Calculated properties

Within r²SCANh, thallium(I) oxide (R-3m, rhombohedral) is found to have a cell volume per atom of 24 Å³/atom. When Tl2O (R-3m) is measured, the volume is 22.51 Å³/atom (diffraction). Within r2SCAN, Re<sub>3</sub>Al (Fm-3m, cubic) is found to have a formation energy of -0.1 eV atom⁻¹. Within r²SCAN+rVV10, TlCoMn<sub>3</sub>O<sub>8</sub> (P-3m1, trigonal) is found to have a computed bandgap of 1.6 eV. Li<sub>3</sub>BiSeI<sub>4</sub> (P-3m1, trigonal) was studied in r²SCAN+D4, where its mass per unit volume equals 4.58 g/cm3. Within DD-r²SCANH, scandium aluminate (R3c, rhombohedral) is found to have a computed bandgap of 7.9 eV. LiAlB4 (Immm) was studied in PBE, where its formation energy equals -0.1 eV atom⁻¹. Within r²SCAN+rVV10, Li<sub>3</sub>AlS<sub>3</sub> (C2/m, monoclinic) is found to have a computed bandgap of 4.1 eV. BaSrAuBi (P4/nmm, tetragonal) was studied in r2SCAN, where its cell volume per atom equals 34 Å³/atom. Within r²SCAN+U, with Gd³⁺ and U = 5 eV, GdReO<sub>4</sub>I<sub>2</sub> (C222<sub>1</sub>, orthorhombic) (U: 5, valence: 3) is found to have a top of the occupied 4f states (r2SCAN+U) of -7.5 eV and an energy position of the first unoccupied 4f state from r²SCAN+U of 4.6 eV. EuBO3 (P212121) was studied in the free ion's multiplets, where its theoretical free-ion effective moment per f ion at 300 K equals 3.1 μB. monoclinic lithium zirconate was studied in r2SCAN, where its mass per unit volume equals 4.19 g/cm3, its formation energy with respect to competing phases equals -18 meV/atom and its cohesive energy E<sub>c</sub> equals 5.85 eV atom⁻¹. Experiment gives Li2ZrO3 (C2/c) a density of 4.15 g/cm³. Within r2SCAN, KBaP (F-43m, cubic) is found to have a magnetic moment per atom of 0.0 μB per atom. Within r2SCAN, Na<sub>2</sub>ZnSn<sub>5</sub> (C2, monoclinic) is found to have a computed bandgap of 0.1 eV. Within PBE, tin diselenide (I4/mcm, tetragonal) is found to have a magnetic moment per atom of 0.0 μB per atom. KVBr3 (P21/c) was studied in r2SCAN, where its mass per unit volume equals 3.68 g/cm3, its formation energy with respect to competing phases equals -7 meV/atom and its cohesive energy E<sub>c</sub> equals 3.48 eV atom⁻¹. rubidium sodium rhodium fluoride (Rb2NaRhF6) (Fm-3m) was studied in PBE, where its B<sub>0</sub> equals 39 GPa. LiTiON (Imma, orthorhombic) was studied in r2SCAN, where its mass per unit volume equals 3.84 g/cm3 and its cohesive energy E<sub>c</sub> equals 5.67 eV atom⁻¹. Within PBE, Ti<sub>5</sub>Nb<sub>4</sub>Ga (P4/mmm, tetragonal) is found to have a mass per unit volume of 6.57 g/cm3, a formation energy with respect to competing phases of 77 meV/atom, a cohesive energy E<sub>c</sub> of 5.75 eV atom⁻¹ and a DOS at E<sub>F</sub> of 1.82 per eV per atom. LiB3 (P4/mbm) was studied in PBE, where its computed bandgap equals 0.0 eV. Within r2SCAN, Lu2CdTiO6 (Cm) is found to have a mass per unit volume of 7.65 g/cm3, a formation energy with respect to competing phases of 64 meV/atom and a cohesive energy E<sub>c</sub> of 6.26 eV atom⁻¹. Within r²SCAN+U, CoPtO<sub>3</sub> (Fddd, orthorhombic) is found to have a site magnetic moment (max.) of 2.59 μB, a saturation magnetization of 0.00 T and an energy change from FM to the most stable non-FM ordering of -4 meV per magnetic atom. TlNi2Se3 (P-3m1) was studied in PBE, where its magnetic moment per atom equals 0.0 μB per atom. KCuRu<sub>2</sub>O<sub>6</sub> (C2/m, monoclinic) was studied in r²SCAN+rVV10, where its magnetic moment per atom equals 0.0 μB per atom. Within r²SCAN linear response, vanadium phosphorus triselenide (R-3, rhombohedral) is found to have a linear-response magnon bandwidth W of 124 meV, a Curie-Weiss temperature from linear response of -585 K, a linear-response magnon speed of 47.6 km s⁻¹ and a mean-field Néel temperature T_N from linear-response theory of 635 K.